In experiments on SrWO4 (scheelite, I41/a), the bulk modulus is 63 GPa (powder, ADXRD in diamond-anvil cell). Calculations on strontium tungstate (P2/c) with PBEsol yield a bulk modulus B of 88 GPa.
Calculations on Bi2IBr5 (P1) with HSE06+D3(BJ) yield a bulk modulus B of 14 GPa.
Calculations on MgRuAs (P-62m) with PBEsol yield a bulk modulus B of 145 GPa.
Calculations on Zr6RuIn (R-3) with MACE-MPA-0 (machine-learned potential) yield a bulk modulus B of 97 GPa.
With PBEsol, we obtain for Ba2MgBi2 (Ibam) a bulk modulus B of 30 GPa.
With HSE06, we obtain for LaYNi2O5 (Pm) a bulk modulus B of 151 GPa.
With SevenNet-0 (machine-learned potential), we obtain for BaPt2InSn (P21/m) a bulk modulus B of 75 GPa.
Calculations on WRuGe2 (Fm-3m) with PBEsol yield a bulk modulus B of 224 GPa.
With MACE-MPA-0 (machine-learned potential), we obtain for Y8Cu3Au3Zn2 (I4/mmm) a bulk modulus B of 71 GPa.
With r2SCAN, we obtain for Hf3Zr2MnGaSb2 (Amm2) a bulk modulus B of 107 GPa.
With PET-OMat-S (machine-learned potential), we obtain for Gd6MoO12 (R-3) a bulk modulus B of 134 GPa.
Measurements on NaOsO3 (Pnma) find a bulk modulus of 152 GPa (orthorhombic perovskite, synchrotron XRD compression to 41 GPa). With PBEsol, we obtain for perovskite NaOsO3 a bulk modulus B of 153 GPa.
With PET-OMat-S (machine-learned potential), we obtain for Sc5SbP3Se (Cm) a bulk modulus B of 83 GPa.
With PBEsol, we obtain for Mn2Pt10AsP (I4/mmm) a bulk modulus B of 233 GPa.
With SevenNet-l3i5+D3(BJ) (machine-learned potential), we obtain for Ba5Au2O8 (I4/mmm) a bulk modulus B of 80 GPa.
With PET-OMat-S (machine-learned potential), we obtain for Sc2RuZn4 (P4/nmm) a bulk modulus B of 98 GPa.
With MACE-MPA-0+D3(BJ) (machine-learned potential), we obtain for Ti2Pt2InBi (I-42d) a bulk modulus B of 131 GPa.
Calculations on Sr2CaLaTe4 (P2/m) with HSE06 yield a bulk modulus B of 41 GPa.
Calculations on Ba3Sr2CaPd3Ag3 (C2) with PBEsol yield a bulk modulus B of 35 GPa.
With PET-OMat-S (machine-learned potential), we obtain for CdHg4Se3STe (C2221) a bulk modulus B of 41 GPa.
With PBEsol, we obtain for Sc2IrCrO8 (Cmmm) a bulk modulus B of 204 GPa.
With r2SCAN+D3(BJ), we obtain for Zn5HgS6 (P1) a bulk modulus B of 83 GPa.
Calculations on MoIrAl (Imma) with PET-OMat-S (machine-learned potential) yield a bulk modulus B of 218 GPa.
With HSEsol, we obtain for Y4InSe2S (I4/mmm) a bulk modulus B of 79 GPa.